Simulation summary

RhMn4Nb5 in P4/mmm | PBEsol | volume: 14.2 Å³ per atom
Sn2NbTiAs2 in P4mm | HSE06 | volume: 19.6 Å³ per atom
Sn2Ir in Fm-3m, under biaxial strain of +1.5% in the (110) plane | r2SCAN | volume: 21.8 Å³ per atom [measured: unstrained Sn2Ir (Fm-3m): volume 21.22 Å³/atom (diffraction)]
MnAu2 in I4/mmm | LDA | volume: 15.5 Å³ per atom
Sb2Te3 in R-3c | TM | volume: 34.6 Å³ per atom [measured: Sb2Te3 (R-3m): volume 31.97 Å³/atom (302 K, diffraction)]
Ta5Mo2 in C2/m | vdW-DF-cx | volume: 17.0 Å³ per atom
Li2ReS3 in R-3c | MACE-MPA-0 (machine-learned potential) | volume: 15.2 Å³ per atom
CoPd in R-3m | SevenNet-l3i5 (machine-learned potential) | volume: 13.5 Å³ per atom
BaMg2AsBi in P3m1 | r2SCAN | volume: 30.5 Å³ per atom
C2H9N4O4Sb in Cc | rVV10 | volume: 9.6 Å³ per atom
cubic TaNaO3 in Pm-3m | PBEsol | volume: 12.3 Å³ per atom [measured: volume 12.15 Å³/atom (diffraction)]
WVB4 in Pmmm | HSE06 | volume: 8.2 Å³ per atom
chalcopyrite GaAgSe2 | r2SCAN | volume: 24.9 Å³ per atom [measured: volume 24.26 Å³/atom (diffraction)]
FeS2I in C2/m, +4.5% biaxial strain in the (001) plane | PBEsol | volume: 20.7 Å³ per atom
Cr2Ca3O7 in I4/mmm | PBEsol (remark: not the ground state) | volume: 11.0 Å³ per atom
ZnInGaSe3Te in P1 | HSE06 | volume: 27.9 Å³ per atom
Sn3Sb in I-42d | AM05 | volume: 27.8 Å³ per atom
Pd6SiC2 in P-6 | PET-MAD-S 1.6 (machine-learned potential) | volume: 12.7 Å³ per atom
ordered Cd0.6Zn0.4Te0.8Se0.2 in Cm | Stillinger-Weber (force field) | volume: 30.3 Å³ per atom
La4AsP2Se in P2/m | r2SCAN | volume: 28.5 Å³ per atom
beta-PbO in Pbcm | rev-vdW-DF2 | volume: 19.7 Å³ per atom [measured: volume 19.30 Å³/atom (diffraction)]
In3Ga4Sb3As4 in R3m, at 3 GPa | GAM | volume: 28.5 Å³ per atom
AuCu5Co4Hf6 in Amm2, at p = 12 GPa | PET-MAD-S 1.6 (machine-learned potential) | volume: 14.3 Å³ per atom
SrBaSbBr in R3m | HSE06 | volume: 40.2 Å³ per atom
CdPb4Se3Te2 in R-3m | r2SCAN | volume: 30.1 Å³ per atom
Mg5CdTe6 in P3m1 | PET-OMAD-S (machine-learned potential) | volume: 33.5 Å³ per atom
GaMnZr2Hf3Sb2 in Amm2, antiferromagnetic order between adjacent (001) planes | HSE06 | volume: 21.5 Å³ per atom
Ga2Ca5P4 in Cmce | PBEsol | volume: 26.2 Å³ per atom
SiGe5O12 in Cm, at p = 4.5 GPa | r2SCAN | volume: 12.9 Å³ per atom
BiInCs2I6 in R-3 | PBEsol | volume: 47.0 Å³ per atom
V7Ru in I4/mmm, -3% uniaxial strain along [001] | PBEsol | volume: 12.7 Å³ per atom
Ru2CeAs2 in I4/mmm | OFR2 | volume: 17.8 Å³ per atom